Task: estimate the MACE-MPA-0 (machine-learned potential) result for LiCN in Pmmn.
Answer: formation energy per atom -0.32 eV/atom
When LiCN (Pnma) is measured, the formation enthalpy is -121 kJ/mol.

Q: What does PBEsol give for IrPt₄Ag₃ in No. 156?
A: The volume is 15.4 Å3/atom.

Task: estimate the PBEsol result for ordered Cs₁.₅K₁.₅P in No. 166.
Answer: formation energy per atom -0.05 eV/atom

Q: What does HSE06 give for Cu₂GaFeO₄ in No. 187?
A: The volume is 11.2 Å3/atom.

Q: What does PBEsol give for PtFe₅ in No. 12 (FM spin arrangement)?
A: The net spin moment is 2.26 μB per atom.

Q: What does PBEsol give for BaTiS3 in Pm-3m?
A: The volume is 21.5 Å3/atom.
In experiments on BaTiS3 (P63/mmc), the volume is 22.92 Å³/atom (diffraction).

Task: estimate the HSE06 result for Y₂Cu₂In in No. 127 (+0.8% [110] uniaxial strain).
Answer: theoretical Eg 0.00 eV

Task: estimate the HSE06+D3 result for silane in No. 217.
Answer: theoretical minimum vertical band gap 8.343 eV

Q: What does PBEsol give for Sr₂La₂CuW₂O₁₂ in No. 166?
A: The N(E) within ~0.4 eV of EF is 0.150 states/eV per atom, the spin polarisation in the vicinity of the Fermi level is -84.23 % and the largest local spin magnetic moment μ_spin is 0.615 Bohr magnetons.

Q: What does r2SCAN give for Pt₅Pd₂Zn in No. 139 ((100) biaxial strain, ε∥ = +2.4%, ε⊥ = 0)?
A: The N(E) within ~0.2 eV of EF is 1.002 states/eV per atom and the average in-plane normal stress (+ tensile, − compressive) is 10.09 GPa.

Task: estimate the PBEsol result for Na₂AgTlF₆ in No. 146 (ε_biax = -1% in the (112̄0) plane) (remark: doubtful).
Answer: mh* (harmonic average over directions) 7.274 m0

Task: estimate the PET-OMAD-S+D3(BJ) (machine-learned potential) result for SnGeSSe₃ in No. 11 (remark: doubtful: it relaxed to a cell whose proportions differ from the given one's by over 8%).
Answer: formation energy per atom -0.32 eV/atom

Task: estimate the LDA result for Al3NbMo4 in P4/mmm (-1.5% biaxial strain in the (100) plane, other dimensions held).
Answer: N(E) within ~0.2 eV of EF 0.589 states/eV per atom

Q: What does PBEsol give for TiAl₃Cu₁₂ in No. 42 (-0.5% [100] uniaxial strain)?
A: The N(E) within ~0.4 eV of EF is 0.314 states/eV per atom, the strain energy is 0.260 meV per atom and the uniaxial stress (tension positive) is -1.195 GPa.

Q: What does BEEF-vdW give for Sr2AuZn in P21/m (-1.5% biaxial strain in the (001) plane)?
A: The theoretical Eg is 0.00 eV.

Q: What does PBEsol give for Ti₃Pb in No. 139?
A: The N(E) within ~0.2 eV of EF is 1.242 states/eV per atom and the mean magnitude of the group velocity on the Fermi surface is 2.311 10⁵ m/s.